Computed values

Crystal & Symmetry & Case & Theory & Remark & Result & experimental value \\
\hline
TiPdGe & P-62m & Nb-on-Pd substitution, x_Nb = 11.1% & HSE & - & density of states within about 0.4 eV of the Fermi energy 0.381 states/eV per atom & - \\
YSc2Pd4Zn & R-3m & In substituting for Zn, 1 in 4 & HSE & - & density of states within about 0.4 eV of the Fermi energy 0.495 states/eV per atom & - \\
V2CrMn & P4/mmm & Zn-on-Mn substitution, 1/8 substitution & HSE12 & - & density of states within about 0.4 eV of the Fermi energy 0.460 states/eV per atom & - \\
TaNb14Mo & P4/mmm & neutral Nb vacancy (site 3 of 5), 32-atom cell & HSE & - & density of states within about 0.4 eV of the Fermi energy 1.026 states/eV per atom & - \\
CaRh3Ga2 & P6/mmm & - & HISS & - & density of states within about 0.4 eV of the Fermi energy 0.369 states/eV per atom & - \\
rock-salt HfC & Fm-3m & - & r²SCAN+SOC & - & density of states within about 0.4 eV of the Fermi energy 0.119 states/eV per atom & - \\
Te6AsP7 & Pm & - & r²SCAN+D3(BJ) & - & density of states within about 0.4 eV of the Fermi energy 0.222 states/eV per atom & - \\
TaWSe2Te2 & P3m1 & Cl substituting for Se (site 2 of 4), 1 in 12 & r²SCAN+rVV10+SOC & - & density of states within about 0.4 eV of the Fermi energy 0.360 states/eV per atom & - \\
Hf2NiAl3 & R-3m & Zr-on-Hf substitution, 1/8 substitution & r²SCAN & - & density of states within about 0.4 eV of the Fermi energy 0.737 states/eV per atom & - \\
Ca4La & R-3m & - & HSE & - & density of states within about 0.4 eV of the Fermi energy 1.057 states/eV per atom & - \\
Co5Ag2Cu & P3m1 & Cd-on-Ag substitution (next to 6 Ag and 6 Co), x_Cd = 25% & GGA-PBEsol & - & density of states within about 0.4 eV of the Fermi energy 0.890 states/eV per atom; DOS spin polarization near EF -58.08 %; total magnetic moment per cell 16.06 μB; maximum site-projected spin moment 1.698 μB & - \\
Au2Cu2Sn & P4/mbm & - & r²SCAN & - & density of states within about 0.4 eV of the Fermi energy 0.255 states/eV per atom & - \\
LaYAgAl & P4mm & In-on-Al substitution, 1/8 substitution & r²SCAN & - & density of states within about 0.4 eV of the Fermi energy 0.670 states/eV per atom & - \\
NbS & P-3m1 & Bi-on-Nb substitution, 1/18 substitution & GGA-PBEsol & - & density of states within about 0.4 eV of the Fermi energy 0.605 states/eV per atom & - \\
Hf6PtGe2 & P31m & Au-on-Pt substitution, 1/6 substitution & r²SCAN & - & density of states within about 0.4 eV of the Fermi energy 0.768 states/eV per atom & - \\
AuCu I & - & Ge-on-Au substitution, x_Ge = 25% & PBEsol+D3(BJ) & - & density of states within about 0.4 eV of the Fermi energy 0.318 states/eV per atom & - \\
Ta4Se5S3 & Cm & - & SCAN+rVV10 & - & density of states within about 0.4 eV of the Fermi energy 0.443 states/eV per atom; enthalpy of mixing ΔH_mix from the R-3m end members TaSe2 and TaS2 -0.083 meV per atom & - \\
HfTiAsP & P-3m1 & Ge-on-As substitution, 1/8 substitution & HISS & - & density of states within about 0.4 eV of the Fermi energy 0.248 states/eV per atom & - \\
phi-AgIn2 & I4/mcm & Au-on-In substitution, 1/16 substitution & r²SCAN+rVV10 & - & density of states within about 0.4 eV of the Fermi energy 0.354 states/eV per atom & - \\
L10 NiFe & - & - & r²SCAN & - & density of states within about 0.4 eV of the Fermi energy 0.636 states/eV per atom; DOS spin polarization near EF -55.87 %; maximum site-projected spin moment 2.913 μB & NiFe (alloy, Fm-3m): ordered moment = 2.6 μB (for Fe, neutron diffuse scattering) \\
Co5PdHfGe4 & Amm2 & - & GGA-PBEsol & - & density of states within about 0.4 eV of the Fermi energy 0.730 states/eV per atom; enthalpy of mixing ΔH_mix from the P-6m2 end members Co6HfGe4 and Pd6HfGe4 23.95 meV per atom & - \\
BaSbAs & P2_1/m & La-on-Ba substitution, 1/8 substitution & GGA-PBEsol & - & density of states within about 0.4 eV of the Fermi energy 0.306 states/eV per atom & - \\
PtPd6Ag & P4/mmm & neutral Pt-on-Pd antisite (next to 2 Ag, 8 Pd and 2 Pt), 32-atom cell & r²SCAN+SOC & - & density of states within about 0.4 eV of the Fermi energy 1.345 states/eV per atom & - \\
Ba2CuO3 & Immm & P-on-Cu substitution, x_P = 20% & HSE & doubtful: the average over energy may be far from the value at the Fermi level itself, and can even change the other way & density of states within about 0.4 eV of the Fermi energy 0.094 states/eV per atom & - \\
Heusler ScPd2Pb & - & Bi-on-Pb substitution, x_Bi = 12.5% & LAK & - & density of states within about 0.4 eV of the Fermi energy 0.438 states/eV per atom & - \\
Mg4Ta3TiN8 & R-3m & neutral missing Mg atom (site 2 of 2), calculated in a cell of 32 atoms & AM05 & - & density of states within about 0.4 eV of the Fermi energy 0.257 states/eV per atom & - \\
Pt5Ag & P4/mmm & neutral Pt vacancy (site 1 of 3), 24-atom cell & LDA & - & density of states within about 0.4 eV of the Fermi energy 1.113 states/eV per atom & - \\
Ti2PtSi2 & P4/mbm & - & optB88-vdW & - & density of states within about 0.4 eV of the Fermi energy 0.639 states/eV per atom & - \\
Ca2Au4AgAl3 & C222 & - & GGA-PBEsol & - & density of states within about 0.4 eV of the Fermi energy 0.412 states/eV per atom & - \\
In6Se3S5 & R3m & Cd-on-In substitution (next to 4 S), 1/12 substitution & r²SCAN+SOC & - & density of states within about 0.4 eV of the Fermi energy 0.253 states/eV per atom & - \\
La4Rh & I4_1/amd & - & optB88-vdW & - & density of states within about 0.4 eV of the Fermi energy 1.323 states/eV per atom & - \\
A15 Ta3Sn & - & - & GGA-PBEsol & - & density of states within about 0.4 eV of the Fermi energy 0.986 states/eV per atom & - \\